DFT results

Formula  Space group  Case  Theory  Remark  Result  observed
vacancy-ordered double perovskite Cs2TeCl6  Fm-3m  uniaxial [110] strain of -1%  DFT-PBEsol  without LO-TO splitting  highest Γ-point phonon frequency 278 cm⁻¹  unstrained Cs2TeCl6 (Fm-3m): highest zone-centre phonon 286 cm⁻¹ (powder, Raman)
Tc2Al  I4/mmm  -1.5% uniaxial strain along [001]  PET-OMAD-S (machine-learned potential)  without LO-TO splitting  highest Γ-point phonon frequency 356 cm⁻¹  -
CaMnPb2 intermetallic  I-4m2  +1% isotropic strain within the (001) plane  SevenNet-l3i5 (machine-learned potential)  -  strain energy per atom 0.883 meV/atom; average of the two in-plane principal stresses (tension taken as positive) 0.525 GPa  -
antifluorite Be2C  -  -  DFT-PBEsol  -  CBM effective mass 0.30 m_e  -
Ge3Si5  Cmm2  -  DFT-r2SCAN  -  calculated min. direct gap 0.595 eV  -
SrHfBi2Sb4 (strontium hafnium bismuth antimonide)  P4/mmm  +1% isotropic strain within the (001) plane  DFT-PBEsol  -  average of the two in-plane principal stresses (tension taken as positive) 0.206 GPa  -
ScBN2  Pmmn  -  DFT-PBE  -  volumetric mass density 3.552 g/cm3; ⟨d_NN⟩ 1.660 Å; unit cell dimension a 2.844 Å; b 4.801 Å; unit-cell edge length c 5.738 Å; average distance from the Sc site to its 3 nearest neighbors 2.061 Å  -
NaCl-type CsI  -  -3% isotropic strain within the (001) plane  HSE06@PBE  -  calculated band-gap energy 5.02 eV  unstrained CsI (Pm-3m): band gap 6.0 eV
ZrVW intermetallic  Imma  -1.5% isotropic strain within the (001) plane  DFT-PBE  -  distance from vanadium to the furthest atom in its first coordination sphere 2.657 Å; lattice strain perpendicular to the (001) planes 1.913 %  -
ScBa2BiO6 (scandium barium bismuth oxide)  Fm-3m  ordering with P4/mmm symmetry, 100% of pairs unlike  DFT-r2SCAN  -  volumetric mass density 7.006 g/cm3; ⟨d_NN⟩ 2.272 Å; unit cell dimension a 8.397 Å  -
Zr3Mo2AlN6  P3m1  -3% uniaxial strain along [0001]  DFT-PBEsol  -  near-Fermi-level density of states (DOS, window half-width ≈ 0.4 eV) 0.376 states/eV per atom; uniaxial normal stress (compression negative) -17.32 GPa  -
Mg5SnO6 (magnesium tin oxide)  C2/m  -  SevenNet-0 (machine-learned potential)  without LO-TO splitting  highest Γ-point phonon frequency 541 cm⁻¹  -
WSbBi  Pmn21  -  PET-OMAD-S (machine-learned potential)  doubtful: it relaxed to a cell whose proportions differ from the given one's by over 8%  formation energy per atom 0.52 eV per atom  -
TaSTe  F-43m  in the ReSTe lattice  DFT-PBEsol  -  ⟨d_NN⟩ 2.535 Å; average distance from the Ta site to its 3 nearest neighbors 2.403 Å  -
MoSTe  -  atomically thin sheet, +2% uniaxial strain along the shortest lattice vector, other dimensions fixed  LDA (VWN)  -  calculated band-gap energy 0.79 eV  -
Na2PdC2 (sodium palladium carbide)  P-3m1  -1% isotropic strain within the (0001) plane  DFT-PBEsol  doubtful  ε_s 12.2  -
ZnCd2S2Se  P3m1  -  GW (G0W0 from PBE)  -  calculated min. direct gap 1.187 eV  -
GaN (gallium nitride)  P-6m2  -  B3PW91  -  calculated min. direct gap 3.084 eV  GaN (P63mc): band gap 3.39 eV (300 K)
LuAlO3  P63/mmc  -  DFT-PBEsol  -  cell volume per atom 11.3 Å3/atom  -
Ru2Ni  P4/nmm  +2% biaxial strain in the (100) plane  SCAN  -  near-Fermi-level density of states (DOS, window half-width ≈ 0.2 eV) 1.281 states/eV per atom  -
vacancy-ordered double perovskite Cs2SnCl6  Fm-3m  -  PET-MAD-S 1.6 (machine-learned potential)  -  lowest optical phonon frequency at Γ (imaginary shown as negative) 56.94 cm⁻¹  -
hcp Ag  P63/mmc  +1.5% biaxial strain in the (0001) plane  PET-OMat-S (machine-learned potential)  without LO-TO splitting  highest Γ-point phonon frequency 160 cm⁻¹  -
Au3PS3  R3c  -  DFT-PBEsol  -  direction-averaged hole mass m_h (harmonic mean) 0.956 m_e  -
simple cubic Sb  -  -  DFT (LDA)  -  average Fermi velocity 16.21 10⁵ m/s; Hill shear modulus 27.39 GPa; E_Hill 72.00 GPa; elastic stiffness c11 159.9 GPa; elastic stiffness c12 16.94 GPa; elastic stiffness c44 12.51 GPa  Sb (R-3m): shear modulus 19 GPa, Young's modulus 77.47 GPa
InGa intermetallic  C2/m  -  DFT-PBEsol  doubtful: the k-mesh, or the interpolation on it, may be too coarse  unit cell dimension a 5.852 Å; b 3.430 Å; unit-cell edge length c 4.802 Å; ⟨d_NN⟩ 2.950 Å; interaxial angle β in the conventional cell 112.9 deg; d_min(Ga–any atom) 2.950 Å  -
HfZr intermetallic  P-6m2  at 4.5 gigapascals  DFT-PBEsol  -  unit cell dimension a 3.126 Å; unit-cell edge length c 5.014 Å; volumetric mass density 10.56 g/cm3; ⟨d_NN⟩ 3.089 Å; shortest Hf nearest-neighbour distance 3.089 Å; distance from hafnium to the furthest atom in its first coordination sphere 3.126 Å  -
ZrSi3O8  Immm  -  MACE-MPA-0 (machine-learned potential)  -  cell volume per atom 9.3 Å3/atom  -
V4P  Pm-3m  -  PET-MAD-S 1.6 (machine-learned potential)  without LO-TO splitting  highest Γ-point phonon frequency 652 cm⁻¹  -
BiSb3Se2Te4  Imm2  at 1 gigapascals  DFT-r2SCAN  -  unit cell dimension a 4.254 Å; b 6.334 Å; unit-cell edge length c 22.19 Å; volumetric mass density 6.902 g/cm3; ⟨d_NN⟩ 2.997 Å; shortest Se nearest-neighbour distance 2.955 Å  -
YScAlN3  Amm2  at 8 GPa  DFT-r2SCAN  -  unit cell dimension a 4.482 Å; b 4.510 Å; unit-cell edge length c 13.66 Å; volumetric mass density 4.880 g/cm3; ⟨d_NN⟩ 2.118 Å; shortest Al nearest-neighbour distance 1.910 Å  -
In2AlSb3 (indium aluminum antimonide)  C2221  -  DFT-r2SCAN  -  transverse sound velocity v_t of the polycrystalline aggregate 2.220 km/s; Debye temperature from elastic constants 229.1 K  -
Li2Pt intermetallic  P6/mmm  -  PET-OMat-S (machine-learned potential)  -  lowest optical phonon frequency at Γ (imaginary shown as negative) -71.63 cm⁻¹  -